We ran r2SCAN on Ba3O9Sb2Y in P-3m1, No. 164 and found that its average volume per atom is 15.1 Å3/atom.
When Zr2FeCo intermetallic in Fm-3m, No. 225 is calculated with r2SCAN, the average volume per atom is 16.4 Å3/atom.
We ran r2SCAN+rVV10 on SrPdBi intermetallic in I41md, No. 109 and found that its average volume per atom is 28.4 Å3/atom.
We ran r2SCAN+U on the zinc manganese oxide Zn2Mn3O8 in Pmn21, No. 31 and found that its average volume per atom is 10.2 Å3/atom.
When VCrFeAl in F-43m is calculated with r2SCAN, the average volume per atom is 12.4 Å3/atom.
When the calcium platinum arsenide Ca3Pt2As4 in C2/m, No. 12 is calculated with r2SCAN, the average volume per atom is 21.7 Å3/atom.
When La3Sb in Pm-3m is calculated with r2SCAN+rVV10, the average volume per atom is 30.7 Å3/atom.
We ran r2SCAN on Mg3Ni2CuIn3 intermetallic in P-62m, No. 189 and found that its average volume per atom is 16.9 Å3/atom.
We ran r2SCAN on the calcium fluoride Ca3F7 in C2/m, No. 12 and found that its average volume per atom is 12.7 Å3/atom.
When ClO4SeY in C2/m, No. 12 is calculated with r2SCAN, the average volume per atom is 16.0 Å3/atom.
We ran r2SCAN+rVV10 on the strontium gallium arsenide Sr4GaAs4 in P42/nmc, No. 137 and found that its average volume per atom is 28.9 Å3/atom.
We ran r2SCAN+U on the cesium strontium neptunium chloride CsSrNpCl6 in P-31c, No. 163 and found that its average volume per atom is 39.8 Å3/atom.
When FeAl2 intermetallic in Cmcm, No. 63 is calculated with r2SCAN, the average volume per atom is 13.2 Å3/atom.
When La4Ag3Au2 intermetallic in P-3m1, No. 164 is calculated with r2SCAN, the average volume per atom is 25.9 Å3/atom.
We ran r2SCAN on Ag5Au2Zn intermetallic in Pbam, No. 55 and found that its average volume per atom is 16.9 Å3/atom.
When the sodium lanthanum selenide NaLa4Se5 in I4/m, No. 87 is calculated with r2SCAN+rVV10, the average volume per atom is 27.8 Å3/atom.
We ran r2SCAN+rVV10 on the rubidium uranium selenide RbU2Se5 in Immm, No. 71 and found that its average volume per atom is 28.3 Å3/atom.
We ran r2SCAN on NbMo in Cmmm and found that its average volume per atom is 16.7 Å3/atom.
We ran r2SCAN on BaOs2Si2 in Fddd and found that its average volume per atom is 20.5 Å3/atom.
We ran r2SCAN on Ag3ClCrO4 in P4/nmm, No. 129 and found that its average volume per atom is 15.8 Å3/atom. In experiments on Ag3ClCrO4 (P4/nmm), the volume is 16.10 Å³/atom (293 K, diffraction).
When the barium gold germanide Ba8Au2Ge in Cm, No. 8 is calculated with r2SCAN, the average volume per atom is 48.2 Å3/atom.
When C6H12CuN6O10 in P-1, No. 2 is calculated with r2SCAN+rVV10, the average volume per atom is 8.9 Å3/atom. When C6H12CuN6O10 (P-1) is measured, the volume is 9.22 Å³/atom (120 K, diffraction).
When the potassium zirconium sulfide K2ZrS3 in Cmcm, No. 63 is calculated with r2SCAN+rVV10, the average volume per atom is 28.4 Å3/atom.
We ran r2SCAN on the yttrium rhenium boride Y3ReB7 in Cmcm, No. 63 and found that its average volume per atom is 11.9 Å3/atom. When it is measured, the volume is 11.86 Å³/atom (diffraction).
When MgFeRhPd intermetallic in F-43m, No. 216 is calculated with r2SCAN, the average volume per atom is 14.2 Å3/atom.
When B2Cs2O7U in C2/c, No. 15 is calculated with r2SCAN, the average volume per atom is 17.5 Å3/atom.
We ran r2SCAN+rVV10 on RbHg2Br4 in P1 and found that its average volume per atom is 34.6 Å3/atom.
When Rh3PdPt4 intermetallic in I4/mmm, No. 139 is calculated with r2SCAN, the average volume per atom is 14.7 Å3/atom.
When Nb2RhPd intermetallic in P4/mmm, No. 123 is calculated with r2SCAN, the average volume per atom is 15.8 Å3/atom.
We ran r2SCAN on BaNbVO6 in P3 and found that its average volume per atom is 14.8 Å3/atom.
When B2BaCrO6 in P-1, No. 2 is calculated with r2SCAN+U, the average volume per atom is 11.8 Å3/atom.
When Cl6Cs2Sb in I41/amd, No. 141 is calculated with r2SCAN+rVV10, the average volume per atom is 30.5 Å3/atom.